Calculated properties

C4H16Cl6N2Pt [Immm, No. 71] (P = 2 GPa) was studied in HSE06+D3, where its a equals 6.795 angstrom, its lattice parameter b equals 10.20 angstrom, its unit-cell parameter c equals 9.656 angstrom, its ρ equals 2.481 g/cm3, its average nearest-neighbor distance equals 1.369 angstrom and its shortest C nearest-neighbour distance equals 1.084 angstrom.
V5Ru4Co [P4/mmm, No. 123] was studied in DFT (r2SCAN), where its a equals 2.994 angstrom, its unit-cell parameter c equals 14.77 angstrom, its ρ equals 9.009 g/cm3, its average nearest-neighbor distance equals 2.565 angstrom, its shortest Co nearest-neighbour distance equals 2.521 angstrom and its largest Co–ligand distance in the first coordination shell equals 2.994 angstrom.
C8H4Cl2N2 [C2/c, No. 15] was studied in r2SCAN+D3(BJ), where its a equals 3.803 angstrom, its lattice parameter b equals 18.83 angstrom, its unit-cell parameter c equals 10.73 angstrom, its ρ equals 1.728 g/cm3, its average nearest-neighbor distance equals 1.251 angstrom and its angle between the a and c axes of the conventional cell equals 95.28 deg. In experiments on C8H4Cl2N2 (C2/c), a = 3.828, b = 18.905, c = 10.887 Å (120 K, X-ray diffraction, on the paper's own axes).
Within DFT (r2SCAN), Ti3Al7 [C2/m, No. 12] (ε_biax = -3.6% in the (001) plane) is found to have an a of 13.96 angstrom, a lattice parameter b of 3.755 angstrom, a unit-cell parameter c of 5.743 angstrom, a ρ of 3.713 g/cm3, an average nearest-neighbor distance of 2.659 angstrom and a shortest Ti nearest-neighbour distance of 2.644 angstrom.
Within DFT (r2SCAN), tetragonal TiIr (-0.8% uniaxial strain parallel to [001]) is found to have an a of 2.928 angstrom, a unit-cell parameter c of 3.460 angstrom, a ρ of 13.44 g/cm3, an average nearest-neighbor distance of 2.698 angstrom, a shortest Ir nearest-neighbour distance of 2.698 angstrom and a largest Ir–ligand distance in the first coordination shell of 2.928 angstrom. As measured, unstrained TiIr (tetragonally distorted CsCl type, P4/mmm) has a = 2.915, c = 3.468 Å.
Within DFT (r2SCAN), WTiSn2Se8 [C2/m, No. 12] (ε_biax = +1% in the (001) plane) is found to have an a of 13.20 angstrom, a lattice parameter b of 7.902 angstrom, a unit-cell parameter c of 7.185 angstrom, a ρ of 5.839 g/cm3, an average nearest-neighbor distance of 2.584 angstrom and a shortest Sn nearest-neighbour distance of 2.751 angstrom.
Within DFT (r2SCAN), Pb2NbTaO6 [P4/mmm, No. 123] (P = 8 GPa) is found to have an a of 4.008 angstrom, a unit-cell parameter c of 8.025 angstrom, a ρ of 10.10 g/cm3, an average nearest-neighbor distance of 2.156 angstrom, a shortest O nearest-neighbour distance of 1.982 angstrom and a largest O–ligand distance in the first coordination shell of 2.031 angstrom.
Cd3GeS3Te [Amm2] (-1.5% biaxial strain in the (001) plane) was studied in hybrid DFT (HSE06), where its a equals 4.102 angstrom, its lattice parameter b equals 9.272 angstrom, its unit-cell parameter c equals 11.09 angstrom, its ρ equals 4.990 g/cm3, its average nearest-neighbor distance equals 2.579 angstrom and its shortest Te nearest-neighbour distance equals 2.781 angstrom.
Within DFT (r2SCAN), lead monotelluride [Pm-3m, No. 221] (P = 3 GPa) is found to have an a of 3.906 angstrom, a ρ of 9.331 g/cm3, an average nearest-neighbor distance of 3.382 angstrom, a shortest Te nearest-neighbour distance of 3.382 angstrom, a largest Te–ligand distance in the first coordination shell of 3.382 angstrom and a ΔV/V of -6.044 %. Experimentally, PbTe (Fm-3m) at ambient pressure has a density of 8.2379 g/cm³ (single crystal, 303.2 K).
mu-Nb7Ni6 was studied in DFT (r2SCAN), where its a equals 4.901 angstrom, its unit-cell parameter c equals 26.79 angstrom, its ρ equals 8.960 g/cm3, its average nearest-neighbor distance equals 2.555 angstrom, its shortest Nb nearest-neighbour distance equals 2.545 angstrom and its largest Nb–ligand distance in the first coordination shell equals 3.145 angstrom.
monostrontium ruthenate [P6_3mc, No. 186] (P = 5 GPa) was studied in DFT (r2SCAN), where its a equals 5.425 angstrom, its unit-cell parameter c equals 5.010 angstrom, its ρ equals 6.157 g/cm3, its average nearest-neighbor distance equals 2.097 angstrom, its shortest Ru nearest-neighbour distance equals 1.971 angstrom and its largest Ru–ligand distance in the first coordination shell equals 1.991 angstrom. In experiments on SrRuO3 (orthorhombic, Pnma) at ambient pressure, the density is 6.484 g/cm³.
Within rVV10, CFN [Pmmn, No. 59] (remark: doubtful) is found to have an a of 4.268 angstrom.